When PdNi3Ge2Si2 in Pm (+2.4% (100) biaxial strain) is calculated with GGA-PBEsol, the V/N is 13.6 Å3/atom.
When TaNbN in Cm (-0.8% (001) biaxial strain) is calculated with GGA-PBE, the V/N is 13.4 Å3/atom.
We ran rev-vdW-DF2 on SnSiO4 in Cmmm (-0.75% biaxial strain in the (001) plane) and found that its V/N is 10.2 Å3/atom.
We ran PET-OMAD-S (machine-learned potential) on SiO2 in P3121 and found that its V/N is 12.9 Å3/atom. In experiments on it, the volume is 12.58 Å³/atom (diffraction).
We ran MACE-MPA-0 (machine-learned potential) on K2OsCl3Br3 in Fmm2 and found that its V/N is 30.8 Å3/atom.
We ran r²SCAN on Hg3Zn3S5Te in P3m1 and found that its V/N is 24.2 Å3/atom.
We ran GGA-PBE on NaTlZn2F6 in Pmm2 (at 5 GPa) and found that its V/N is 13.3 Å3/atom.
We ran SevenNet-0 (machine-learned potential) on La2RuMnO6 in Fm-3m and found that its V/N is 12.8 Å3/atom.
When MnCoPt2 in Pmmm (-1.2% uniaxial strain along [100]) is calculated with GGA-PBEsol, the V/N is 13.2 Å3/atom.
When Zr2PtNi in P4/mmm is calculated with PET-OMat-S (machine-learned potential), the V/N is 17.7 Å3/atom.
We ran r²SCAN on HfTa2NbC4 in Cm (-1.5% (001) biaxial strain) and found that its V/N is 11.2 Å3/atom.
When ZrNb5N6 in R32 (at p = 3 GPa) is calculated with r²SCAN, the V/N is 11.0 Å3/atom.